First-principles data

1. (10-10) N1 Ti3 Zn1 surface (P63/mmc, No. 194), 19.6 Å thick film: PBEsol density of states within about 0.2 eV of the Fermi level 0.607 states/eV per atom
2. (110) Co1 Mg1 Ru1 Si1 surface (F-43m, No. 216), 12.3 Å thick film: BEEF-vdW density of states within about 0.2 eV of the Fermi level 0.805 states/eV per atom
3. (11-20) C4 Hf2 Ti1 W1 surface (R3m, No. 160), 7.9 Å thick film: LDA density of states within about 0.2 eV of the Fermi level 0.327 states/eV per atom
4. Nb2 Pd1 S2 Se4 (C2/m, No. 12): r2SCAN-L density of states within about 0.2 eV of the Fermi level 0.165 states/eV per atom
5. Ge2 Pd1 Pt5 Si1 (Amm2, No. 38): PBEsol (remark: doubtful: the k-mesh, or the interpolation on it, may be too coarse) density of states within about 0.2 eV of the Fermi level 0.247 states/eV per atom
6. (100) Ir2 Pu1 Si2 surface (P4/nmm, No. 129), 6.1 Å thick film: PBEsol (remark: not the ground state) density of states within about 0.2 eV of the Fermi level 2.216 states/eV per atom, spin polarisation near the Fermi level 79.17 %, largest spin moment on one atom 5.079 μB
7. YTi2Ga2 (I4/mmm): HSE06 density of states within about 0.2 eV of the Fermi level 0.549 states/eV per atom, spin polarisation near the Fermi level 5.66 %, largest spin moment on one atom 1.009 μB
8. (100) In1 Pt3 surface (I4/mmm, No. 139), 8.1 Å thick film: PBEsol density of states within about 0.2 eV of the Fermi level 0.836 states/eV per atom
9. (110) C3 Hf3 N2 Nb2 surface (I4/mmm, No. 139), 9.0 Å thick film: HSE06 density of states within about 0.2 eV of the Fermi level 0.210 states/eV per atom
10. BaPdZn2 (Cmcm): HSE06 density of states within about 0.2 eV of the Fermi level 0.405 states/eV per atom
11. (001) Au2 Sn2 Sr3 surface (C2/m, No. 12), 22.7 Å thick film: PBEsol density of states within about 0.2 eV of the Fermi level 0.700 states/eV per atom
12. Nb4V2C3, (10-10) film, about 9 Å thick ({11-20} on the underlying hexagonal axes), with W for the outermost Nb: PBEsol density of states within about 0.2 eV of the Fermi level 0.712 states/eV per atom, spin polarisation near the Fermi level -1.93 %, largest spin moment on one atom 0.440 μB
13. Ta2WMo2S10 (Cm), sheet, 1 layer: r2SCAN+D3(BJ) density of states within about 0.2 eV of the Fermi level 0.322 states/eV per atom
14. WPt3Cu2 (P4/mmm), (101) surface, 8.0 Å film: r²SCAN density of states within about 0.2 eV of the Fermi level 0.632 states/eV per atom
15. (010) Au1 Ba2 Cu1 surface (Amm2, No. 38), 11.3 Å thick film: AM05 (remark: doubtful) density of states within about 0.2 eV of the Fermi level 0.750 states/eV per atom
16. (100) Ba4 La1 O5 surface (I4, No. 79), 17.1 Å thick film: vdW-DF3-opt1 density of states within about 0.2 eV of the Fermi level 0.256 states/eV per atom
17. ordered Hf0.5Ti0.5Ni (P21/m, No. 11): MS1 density of states within about 0.2 eV of the Fermi level 0.616 states/eV per atom
18. Fe3 Sn1 (P63/mmc, No. 194): r²SCAN density of states within about 0.2 eV of the Fermi level 0.545 states/eV per atom, spin polarisation near the Fermi level -28.52 %, largest spin moment on one atom 2.609 μB [observed: ordered moment = 2.2 μB (for Fe, saturation magnetisation)]
19. MnNi2Zn (I4/mmm), (100) surface, 3.7 Å film: WC density of states within about 0.2 eV of the Fermi level 0.642 states/eV per atom, spin polarisation near the Fermi level -18.00 %, largest spin moment on one atom 4.043 μB
20. Sc5Si3 (I4/mcm), (101) surface, 11.9 Å film: r2SCAN+rVV10 density of states within about 0.2 eV of the Fermi level 0.941 states/eV per atom
21. (101) Al3 Fe2 Mn1 surface (P4/mmm, No. 123), 5.4 Å thick film: N12 density of states within about 0.2 eV of the Fermi level 1.000 states/eV per atom, spin polarisation near the Fermi level -39.24 %, largest spin moment on one atom 2.379 μB
22. Cr1 Ta4 (I4/m, No. 87): HSE06 density of states within about 0.2 eV of the Fermi level 0.817 states/eV per atom
23. Cu3 Sn1 (Pm-3m, No. 221): r2SCAN+SOC density of states within about 0.2 eV of the Fermi level 0.265 states/eV per atom, mean Fermi velocity 11.27 10⁵ m/s
24. (110) Rh1 W1 surface (P4/mmm, No. 123), 5.8 Å thick film: PBEsol density of states within about 0.2 eV of the Fermi level 1.082 states/eV per atom
25. (010) Sb1 Sc3 Se2 surface (C2/c, No. 15), 11.7 Å thick film: r²SCAN density of states within about 0.2 eV of the Fermi level 0.634 states/eV per atom
26. (001) Pt1 Sb1 Te1 surface (P213, No. 198), 9.8 Å thick film: rMS-RPBEl density of states within about 0.2 eV of the Fermi level 0.385 states/eV per atom
27. (100) Ga5 Zr3 surface (Cmcm, No. 63), 8.8 Å thick film: PBEsol density of states within about 0.2 eV of the Fermi level 0.565 states/eV per atom
28. (101) bct tin surface (I4/mmm, No. 139), 15.4 Å thick film: MVS density of states within about 0.2 eV of the Fermi level 0.511 states/eV per atom
29. (11-20) Co7 Fe1 surface (P-6m2, No. 187), 4.9 Å thick film: HISS (remark: doubtful: the cells may differ in a second way, such as a distortion that only some of them made, so their differences needn't come from the stated change) density of states within about 0.2 eV of the Fermi level 0.134 states/eV per atom
30. Mn1 Sb1 Te1 (P3m1, No. 156): r2SCAN+rVV10 density of states within about 0.2 eV of the Fermi level 0.449 states/eV per atom, mean Fermi velocity 6.957 10⁵ m/s, spin polarisation near the Fermi level -4.52 %, shear modulus (Hill average) 6.78 GPa, Young's modulus (Hill average) 19.02 GPa, elastic constant C11 55.80 GPa
31. (010) Si3 Ti2 V1 surface (Amm2, No. 38), 7.5 Å thick film: PBEsol density of states within about 0.2 eV of the Fermi level 0.711 states/eV per atom
32. (010) Ag2 As1 S3 surface (Imm2, No. 44), 5.7 Å thick film: LDA density of states within about 0.2 eV of the Fermi level 0.384 states/eV per atom